First-principles data

* NaCrVO4 in Pnma: r²SCAN largest atomic spin magnetic moment 2.880 μB
* CrMoN2 in P-3m1: PBE (remark: doubtful) V/N 9.1 Å3/atom
* CaZrSi2 in Amm2: r²SCAN V/N 20.0 Å3/atom
* zinc-blende gallium nitride, +1.6% isotropic strain within the (001) plane: PBEsol V/N 11.5 Å3/atom; vs lab value: unstrained GaN (P63mc): volume 11.52 Å³/atom (diffraction)
* CaFe2O4 (calcium ferrite) in Cmcm, under uniaxial strain of -2% in the [001] direction: PBEsol (remark: doubtful) strain energy per atom 2.501 meV per atom
* ordered Si0.5Ge0.5 in Pmma, -1.2% isotropic strain within the (100) plane: PET-MAD-S 1.6 (machine-learned potential) strain energy per atom 3.325 meV per atom, mean in-plane normal stress in the tension-positive convention -2.061 GPa
* stishovite (silica): PBEsol aggregate shear-wave velocity VS 5.704 km s⁻¹, θD from the mean sound velocity 949.0 K; vs lab value: transverse speed of sound 7.36 km/s (stishovite, 298 K, isotropic average from elastic moduli), Debye temperature 1152 K (stishovite, 298 K)
* Ce4AuAgCu2 in Pmmm: PBEsol D(E) averaged from about 0.2 eV below to about 0.2 eV above EF 2.317 states/eV per atom